SrCd2Sb2 (P-3m1) | PET-OMAD-S (machine-learned potential) | G_VRH 16.19 GPa | aggregate Young's modulus Y (VRH) 42.92 GPa | single-crystal elastic constant C11 77.97 GPa | single-crystal elastic constant C12 29.09 GPa | single-crystal elastic constant C13 24.93 GPa | single-crystal elastic constant C33 59.33 GPa
half-Heusler YNiBi (F-43m) | PBEsol | G_VRH 55.26 GPa | aggregate Young's modulus Y (VRH) 137.8 GPa | single-crystal elastic constant C11 185.2 GPa | single-crystal elastic constant C12 43.23 GPa | single-crystal elastic constant C44 46.72 GPa | Poisson's ratio from the Hill-averaged bulk and shear moduli 0.246
tantalum phosphide (Fdd2) | PET-OMAD-S (machine-learned potential) | G_VRH 108.8 GPa | aggregate Young's modulus Y (VRH) 276.8 GPa | single-crystal elastic constant C11 337.4 GPa | single-crystal elastic constant C12 168.8 GPa | single-crystal elastic constant C13 138.2 GPa | single-crystal elastic constant C33 271.6 GPa
V2CN (P-6m2) | PET-OMat-S (machine-learned potential) | G_VRH 86.96 GPa | aggregate Young's modulus Y (VRH) 233.4 GPa | Poisson's ratio from the Hill-averaged bulk and shear moduli 0.342 | v_L (polycrystal) 8.436 km s⁻¹ | isotropic aggregate V_S 4.131 km s⁻¹ | θ_D from elastic constants 632.4 K
Sn2CuPd (P-3m1) | MACE-MPA-0 (machine-learned potential) | G_VRH 22.15 GPa | aggregate Young's modulus Y (VRH) 60.93 GPa | single-crystal elastic constant C11 100.7 GPa | single-crystal elastic constant C12 79.86 GPa | single-crystal elastic constant C13 57.49 GPa | single-crystal elastic constant C33 142.9 GPa
CuBa2O2Cl (R-3m) | PET-OMAD-S (machine-learned potential) | G_VRH 13.50 GPa | aggregate Young's modulus Y (VRH) 36.72 GPa | single-crystal elastic constant C11 69.27 GPa | single-crystal elastic constant C12 38.79 GPa | single-crystal elastic constant C13 30.64 GPa | single-crystal elastic constant C33 58.61 GPa
zincblende aluminum phosphide (F-43m), +2% biaxial strain in the (001) plane | PBEsol | G_VRH 45.59 GPa | aggregate Young's modulus Y (VRH) 115.0 GPa | strain-induced change in total energy 6.151 meV atom⁻¹ | average in-plane normal stress (+ tensile, − compressive) 2.372 GPa | Poisson's ratio from the Hill-averaged bulk and shear moduli 0.261
Si2CSn (Fmm2), +2% uniaxial strain along [001] | PBEsol | G_VRH 52.34 GPa | aggregate Young's modulus Y (VRH) 132.5 GPa | strain-induced change in total energy 3.229 meV atom⁻¹ | σ_uniaxial (tensile > 0) 2.903 GPa | Poisson's ratio from the Hill-averaged bulk and shear moduli 0.266 | v_L (polycrystal) 6.297 km s⁻¹
NbTaSi (P3m1) | MACE-MPA-0 (machine-learned potential) | G_VRH 26.85 GPa | aggregate Young's modulus Y (VRH) 76.00 GPa | single-crystal elastic constant C11 171.0 GPa | single-crystal elastic constant C12 110.6 GPa | single-crystal elastic constant C13 156.2 GPa | single-crystal elastic constant C33 259.7 GPa
diamond-cubic Ge (Fd-3m), +0.75% biaxial strain in the (001) plane | PBEsol | G_VRH 47.37 GPa | aggregate Young's modulus Y (VRH) 114.4 GPa | strain-induced change in total energy 0.880 meV atom⁻¹ | average in-plane normal stress (+ tensile, − compressive) 0.900 GPa | Poisson's ratio from the Hill-averaged bulk and shear moduli 0.207 | v_L (polycrystal) 4.948 km s⁻¹; vs experiment: unstrained Ge (Fd-3m): shear modulus 56.4 GPa (treated as isotropic solid), Young's modulus 128 GPa, longitudinal speed of sound 5400 m/s, or 5.4 km/s; unstrained Ge (cubic, Fd-3m): Poisson's ratio 0.278
potassium chloride | LDA | G_VRH 11.78 GPa | aggregate Young's modulus Y (VRH) 30.46 GPa | single-crystal elastic constant C11 59.79 GPa | single-crystal elastic constant C12 6.81 GPa | single-crystal elastic constant C44 6.37 GPa | Poisson's ratio from the Hill-averaged bulk and shear moduli 0.292; vs experiment: shear modulus 9.51 GPa (isotropic average of measured elastic constants), Young's modulus 24.25 GPa (NaCl structure, polycrystal, 298 K, Voigt-Reuss-Hill average of single-crystal constants, from single-crystal elastic constants), C11 39.8 GPa (rock-salt, single crystal, 293 K), C12 7.11 GPa (cubic, single crystal, 298 K), C44 6.31 GPa (cubic, single crystal, 298 K), Poisson's ratio 0.27 (sylvite)
cubic zinc sulphide | PET-OMAD-S (machine-learned potential) | G_VRH 33.33 GPa | aggregate Young's modulus Y (VRH) 87.21 GPa | single-crystal elastic constant C11 102.4 GPa | single-crystal elastic constant C12 62.40 GPa | single-crystal elastic constant C44 46.96 GPa | Poisson's ratio from the Hill-averaged bulk and shear moduli 0.308; vs experiment: shear modulus 31.2 GPa (β), Young's modulus 74 GPa (polycrystal, CVD, treated at high temperature and pressure), C11 107.9 GPa (cubic, single crystal, 298 K), C12 62.7 GPa (zinc blende), C44 43.6 GPa (cubic, single crystal), Poisson's ratio 0.29 (sphalerite, CVD material)
Al2AsSb (P-4m2) | PET-OMat-S (machine-learned potential) | G_VRH 32.75 GPa | aggregate Young's modulus Y (VRH) 82.56 GPa | single-crystal elastic constant C11 107.7 GPa | single-crystal elastic constant C12 22.57 GPa | single-crystal elastic constant C13 42.13 GPa | single-crystal elastic constant C33 87.76 GPa
B1 rubidium fluoride | SCAN | G_VRH 14.63 GPa | aggregate Young's modulus Y (VRH) 38.14 GPa | single-crystal elastic constant C11 69.76 GPa | single-crystal elastic constant C12 13.61 GPa | single-crystal elastic constant C44 9.16 GPa; vs experiment: shear modulus 12.7 GPa, Young's modulus 33.35 GPa (NaCl structure, polycrystal, 298 K, Voigt-Reuss-Hill average of single-crystal constants, from single-crystal elastic constants), C11 55.2 GPa (NaCl type, single crystal, 298 K), C12 13.95 GPa (NaCl structure, single crystal, 298 K, adiabatic, ultrasonic), C44 9.1 GPa (rock salt, single crystal)
L1₂-ordered Pd3Ag | PET-OMAD-S (machine-learned potential) | G_VRH 42.69 GPa | aggregate Young's modulus Y (VRH) 117.5 GPa | max. Γ phonon freq. (computed cell) 216.5 cm⁻¹ | mixing energy relative to Ag and Pd in the Fm-3m structure 2.956 meV atom⁻¹ | Poisson's ratio from the Hill-averaged bulk and shear moduli 0.376 | v_L (polycrystal) 4.267 km s⁻¹
SnAuCu (I4/mmm) | PET-OMAD-S (machine-learned potential) | G_VRH 29.95 GPa | aggregate Young's modulus Y (VRH) 81.86 GPa | single-crystal elastic constant C11 132.3 GPa | single-crystal elastic constant C12 79.93 GPa | single-crystal elastic constant C13 85.27 GPa | single-crystal elastic constant C33 162.0 GPa